Computed values

Crystal & Symmetry & Case & Theory & Remark & Result & experimental value \\
\hline
shorted MIM structure with nickel-terminated NiAl(001) plates and a (001)-oriented P4mm BaTiO$_{3}$ insulator & - & film: 17 cation layers, termination: BaO, electrodes: NiAl (CsCl prototype) strained to the film, model: abrupt single-domain & r2SCAN+rVV10 & not checked against measurements & electrode ε$_{2}$ (lower principal value, matched to film, tensile +) -1.8 %; maximum in-plane principal strain applied to the electrode to match the film (positive for tension) -1.8 % & - \\
interstitial F in amorphous InGaZnO4 of low density (4.75 g/cm³) & - & at a site where it rests at charge -1 as a fluoride ion, with F bonded to In at 2.26 Å, In at 2.28 Å, Fermi level at the conduction band minimum, against ½F2 & DFT-HSE06 & a learned potential made the glass; not checked against measurements; one site in one model & formation energy of the defect in the -1 charge state -3.45 eV & - \\
(0001) surface of β-Si$_{3}$N$_{4}$ covered by 6.0 NH$_{2}$ and 6.0 NH per nm² & - & reaction N-H* + SiH4 → N-SiH3* + H2 (first ligand exchange), surface supercell of 1.50 nm² & transition-state theory on HSE06-D3(BJ)//r2SCAN+rVV10 & r2SCAN+rVV10 missed its lab check on barriers & log₁₀ of the first-order rate constant for reaction from the adsorbed state, in s⁻¹, at 300 °C 0.0; log₁₀ of the first-order rate constant for reaction from the adsorbed state, in s⁻¹, at 400 °C 1.7 & - \\
Ba-doped anatase TiO$_{2}$ with 1 Ba substituting for Ti and 1 oxygen vacancy per 8 formula units & - & minimum-energy configuration among those examined, symmetry P1, at zero applied stress, ideal anatase axes ordered a ≤ b & DFT-PBEsol & the same calculation in r2SCAN+rVV10 missed its lab check; the anatase cell is probably only metastable; the anatase cell is partly reconstructed; functionals give different space groups; the cell is polar, so this may be a frozen ferroelectric's response & a-axis soft-mode frequency 45 cm-1; soft-mode frequency along the b axis 75 cm-1; soft TO mode frequency for E ∥ c 331 cm-1; relative contribution of the soft mode to the lattice dielectric constant along a 0.85; relative weight of the soft mode in the phonon part of the permittivity (E ∥ b) 0.12; ratio of the soft-mode dielectric strength to the ionic permittivity along c 0.21 & - \\
the gas-phase dissociation Ir(CO)(PH3) → Ir(PH3) + CO & - & - & r2SCAN-D4//ωB97X-D3(BJ) & not checked against measurements & D_0 2.70 eV & - \\
cyclo-CH$_{2}$CH$_{2}$CH$_{2}$CH$_{2}$CHCH_ads at the Co(0001) surface & - & - & optB88-vdW//rev-vdW-DF2 & the same calculation in rev-vdW-DF2 missed its lab check on binding energies & adsorption Gibbs free energy ΔG$_{ads}$(T, p) at T = 200 °C and p = 10 Pa, harmonic approximation 0.27 eV; adsorption Gibbs free energy ΔG$_{ads}$(T, p) at T = 300 °C and p = 10 Pa, harmonic approximation 0.54 eV; adsorption Gibbs free energy ΔG$_{ads}$(T, p) at T = 400 °C and p = 10 Pa, harmonic approximation 0.81 eV & - \\
monoclinic ZrO$_{2}$ & P2$_{1}$/c, no. 14 & Rh-for-Zr substitution, μ$_{tot}$(q = -2) = 1 μB, μ$_{tot}$(q = -3) = 0 μB & DD-r2SCAN & one charge is never the lowest (negative U); the host also self-traps holes; such values missed their lab check & photon energy of vertical emission on hole capture at charge -3, if radiative 3.57 eV; optical ionization energy (vertical) for hole detrapping from charge -2 5.42 eV & - \\
amorphous SiO$_{2}$ containing one OH for every six silicon atoms (simulated as Si$_{36}$O$_{75}$H$_{6}$) & - & one CH4 molecule, guest at the saddle point in one glass model's migration bottleneck, inside a ring with 10 Si and 10 O members, centred 2.37 Å from the nearest atom before gas insertion, tightest contact H to O 2.02 Å & r2SCAN+rVV10 & the glass is a bond-switching model & 7th highest guest harmonic frequency in the frozen-host approximation 1350 cm-1; 8th highest guest harmonic frequency in the frozen-host approximation 1330 cm-1; 9th highest guest harmonic frequency in the frozen-host approximation 1320 cm-1; 10th highest guest harmonic frequency in the frozen-host approximation 410 cm-1; 11th highest guest harmonic frequency in the frozen-host approximation 380 cm-1; 12th highest guest harmonic frequency in the frozen-host approximation 280 cm-1 & - \\
fluorinated ($\bar{1}$11) surface of monoclinic HfO$_{2}$ with 18.3 F atoms per nm² & - & reaction Hf* + 4 F* + 2 Sn(acac)2(g) → Hf vacancy + HfF2(acac)2(g) + 2 SnF(acac)(g) at a top Hf atom (originally bonded to already come out onto the surface, 6.3 Å from its site, and has 6 F), for a reconstructed variant of the surface, lateral cell area 1.31 nm² & r2SCAN+rVV10 & this method missed its lab check on which materials etch; the surface has many rebuilt forms, and lower ones may exist; the surface is metastable, as it has a lower form & overall reaction energy per atom removed 1.82 eV & - \\
N_O in amorphous In-Ga-Zn-O (In:Ga:Zn = 1:1:2) & - & E$_{F}$ = E$_{CBM}$, chemical potentials from ½N$_{2}$ and ½O$_{2}$, O site with bonds of 1.90 Å to Ga, 2.08 and 2.25 Å to Zn and 2.09 Å to In before substitution & DFT-r2SCAN & a learned potential made the glass; not checked against measurements, and a related check on crystals missed; one site in one model & formation energy of the defect in the -1 charge state 3.33 eV & - \\
gaseous FeCl(CO)4⁺ & - & singlet, cation of: tetracarbonylchloroiron & ωB97X-D3(BJ) & a ground state's spin is unsure & Fe–Cl distance 2.144 Å; shortest Fe–C bond length (central atom to ligand) 1.837 Å; max. central atom-ligand distance d(Fe-C) 1.919 Å; smallest angle subtended at iron by two bonded carbon atoms 93 °; maximum C-Fe-C angle 170 °; θ$_{min}$(C–Fe–Cl) 85 ° & - \\
HfO$_{2}$ on Al$_{2}$O$_{3}$ (both amorphous) & - & O atom (bonded to 4 Hf at 2.11 to 2.60 Å; 5.7 Å into the amorphous HfO2 from the interface) in a stack & HSE06 ΔSCF & atoms' shifts narrowly missed their lab check; one small model of the interface & O 1s core-level shift with respect to the mean binding energy in the a-HfO$_{2}$ interior 0.08 eV & - \\
gas-phase dissociative electron attachment e⁻ + CoCl2(tmeda) → CoCl2⁻ + tmeda & - & tmeda: tetramethylethylenediamine & B2GP-PLYP-D3(BJ)//ωB97X-D3(BJ) & not checked against measurements; spin-contaminated & thermodynamic threshold (T = 0 K) -0.29 eV & - \\
bixbyite In$_{2}$O$_{3}$ & - & Cr-for-In substitution, In sublattice position coordinated by 6 O atoms, mean separation 2.19 Å, total spin magnetization 2 μB (charge state +1), 3 μB (charge state 0), metastable state of the 0 defect & DD-r2SCAN & the host also self-traps holes; such barriers missed their lab check, and real ones can be far lower & ΔE$_{b}$ for hole capture, q = 0 (classical, from potential energy curves along the configuration coordinate) 0.12 eV; Marcus hole-capture barrier, q = 0 0.07 eV & - \\
C11b Ti$_{2}$Pd & - & - & RPBE & - & lattice parameter a 3.142 Å; c lattice constant 10.106 Å & a = 3.09, c = 10.054 Å (X-ray powder diffraction) \\
Mo(110) (clean surface) & - & surface Mo atom (bonded to 10 Mo, and to Mg of the adsorbate; 0.1 Å below the adsorbate-free surface's top heavy atom; one of 2 alike) beside intact adsorbed MgCp2, at a coverage of 0.89/nm² & PBEsol ΔSCF on r2SCAN+rVV10 geometries & its lab check passed, but had no case like this; partly dissociated, with a bond stretched by over 18% & molybdenum 3d5/2 electron binding energy below the Fermi level after calibration against a single experimental peak 227.46 eV; molybdenum 3d5/2 core-electron binding energy shift (ΔCEBE) from the same level in the substrate -0.43 eV & - \\